Calculated properties

ZrTi5N4O6 (Cm, no. 8) by MACE-MPA-0+D3(BJ) (machine-learned potential) -> lowest optical phonon at the zone centre (negative if imaginary) 101.0 cm⁻¹
GaTaC2 (P63mc) by PET-OMAD-S (machine-learned potential) -> lowest optical phonon at the zone centre (negative if imaginary) 55.18 cm⁻¹
mercurous nitrate (R3m, no. 160) by DFT-PBEsol -> lowest optical phonon at the zone centre (negative if imaginary) 83.86 cm⁻¹
calcium zirconium oxide (P3m1, no. 156), biaxially strained by +2% in the (0001) plane by rigid-ion Morse (force field) -> lowest optical phonon at the zone centre (negative if imaginary) 175.0 cm⁻¹
AlBN2 (Pmma) by rev-vdW-DF2 -> lowest optical phonon at the zone centre (negative if imaginary) -69.37 cm⁻¹
Sc2H3Br3 (R32) by PBE+D3(BJ) -> lowest optical phonon at the zone centre (negative if imaginary) 101.5 cm⁻¹, mean electronic relative permittivity 6.432, long-wavelength refractive index (mean over directions) 2.536, birefringence (extraordinary less ordinary index) -0.016
Zn2SeTe (P3m1, no. 156) by PBEsol+U -> lowest optical phonon at the zone centre (negative if imaginary) 42.93 cm⁻¹
bismuth telluride chloride (P63mc, no. 186), under uniaxial strain of +1.5% in the [0001] direction by MACE-MPA-0+D3(BJ) (machine-learned potential) -> lowest optical phonon at the zone centre (negative if imaginary) 22.76 cm⁻¹
MnFePt2 (I-4m2, no. 119) by PET-OMat-S (machine-learned potential) (remark: not the ground state) -> lowest optical phonon at the zone centre (negative if imaginary) 144.5 cm⁻¹
ZrMnSi2 (Pmn21, no. 31) by PET-OMat-S (machine-learned potential) -> lowest optical phonon at the zone centre (negative if imaginary) 121.7 cm⁻¹
FeCo3PtNi3 (P-4m2) by MACE-MPA-0 (machine-learned potential) -> lowest optical phonon at the zone centre (negative if imaginary) 117.5 cm⁻¹
Ga2NP (P3m1) by DFT (LDA) -> lowest optical phonon at the zone centre (negative if imaginary) 89.71 cm⁻¹
YSc2InN4 (I4/mmm, no. 139), uniaxial [100] strain of +2.25%, laterally clamped by PET-MAD-S 1.6 (machine-learned potential) -> lowest optical phonon at the zone centre (negative if imaginary) 116.4 cm⁻¹
HfZrSe4 (P-4m2, no. 115) by DFT-PBEsol -> lowest optical phonon at the zone centre (negative if imaginary) -48.15 cm⁻¹
NiAgCu2 (Pmm2, no. 25) by PET-OMat-S (machine-learned potential) -> lowest optical phonon at the zone centre (negative if imaginary) 94.03 cm⁻¹
AuZn2 (I4/mmm, no. 139), under uniaxial strain of +0.75% in the [110] direction by vdW-DF-cx -> lowest optical phonon at the zone centre (negative if imaginary) 122.3 cm⁻¹
Al2NP (P3m1, no. 156), biaxially strained by +1% in the (0001) plane by PET-MAD-S 1.6 (machine-learned potential) -> lowest optical phonon at the zone centre (negative if imaginary) 170.7 cm⁻¹
Cs2SnCdCl6 (P4/mmm), on the lattice of Cs2SnGeCl6 by MACE-MPA-0 (machine-learned potential) -> lowest optical phonon at the zone centre (negative if imaginary) 31.28 cm⁻¹
Ba2TiSnO6 (Pmm2), +1% biaxial strain in the (001) plane by DFT-PBE -> lowest optical phonon at the zone centre (negative if imaginary) -258.5 cm⁻¹, mean electronic relative permittivity 5.252, long-wavelength refractive index (mean over directions) 2.292
Ti2Nb3CrN6 (Cm) by PET-OMat-S (machine-learned potential) -> lowest optical phonon at the zone centre (negative if imaginary) 48.98 cm⁻¹
Sr2ZrTiO6 (P4/mmm, no. 123), at 10 gigapascals by DFT-PBE -> lowest optical phonon at the zone centre (negative if imaginary) -219.9 cm⁻¹
Al3As2Sb (P3m1, no. 156), +1% equibiaxial strain in (0001), other strain components zero by SevenNet-0+D3(BJ) (machine-learned potential) -> lowest optical phonon at the zone centre (negative if imaginary) 28.67 cm⁻¹
MoSiC2 (P63mc) by SevenNet-l3i5 (machine-learned potential) -> lowest optical phonon at the zone centre (negative if imaginary) 52.93 cm⁻¹
SrScGeH (P-6m2, no. 187) by DFT (LDA) -> lowest optical phonon at the zone centre (negative if imaginary) 102.7 cm⁻¹
In5P3As2 (I-4m2, no. 119) by DFT-PBEsol -> lowest optical phonon at the zone centre (negative if imaginary) 44.08 cm⁻¹
Li7Cu2N3 (R-3m, no. 166) by DFT-PBE -> lowest optical phonon at the zone centre (negative if imaginary) -161.5 cm⁻¹
Hf2MoTiO8 (P-4m2, no. 115) by PET-OMat-S (machine-learned potential) -> lowest optical phonon at the zone centre (negative if imaginary) -174.0 cm⁻¹
α-PbO2-type titania, uniaxial [001] strain of +1.6%, laterally clamped by DFT-PBEsol -> lowest optical phonon at the zone centre (negative if imaginary) 135.5 cm⁻¹, mean electronic relative permittivity 7.586, long-wavelength refractive index (mean over directions) 2.754; vs expt.: unstrained TiO2 (anatase, I41/amd): refractive index = 2.52 (powder, pigment); unstrained TiO2 (rutile, P42/mnm): electronic permittivity = 7
CdSnF6 (R-3, no. 148) by DFT-PBE -> lowest optical phonon at the zone centre (negative if imaginary) 84.70 cm⁻¹, mean electronic relative permittivity 2.241, long-wavelength refractive index (mean over directions) 1.497, birefringence (extraordinary less ordinary index) 0.013
B2NP (R3m), -2.4% biaxial strain in the (0001) plane, other dimensions held by PET-OMAD-S (machine-learned potential) -> lowest optical phonon at the zone centre (negative if imaginary) 274.2 cm⁻¹
ScH2F (P4/mmm, no. 123) by DFT-PBE -> lowest optical phonon at the zone centre (negative if imaginary) -252.7 cm⁻¹
NaCl-type strontia, uniaxial [001] strain of +2%, laterally clamped by DFT-PBEsol -> lowest optical phonon at the zone centre (negative if imaginary) 158.4 cm⁻¹, mean electronic relative permittivity 3.877; vs expt.: unstrained SrO (Fm-3m): electronic permittivity = 3.46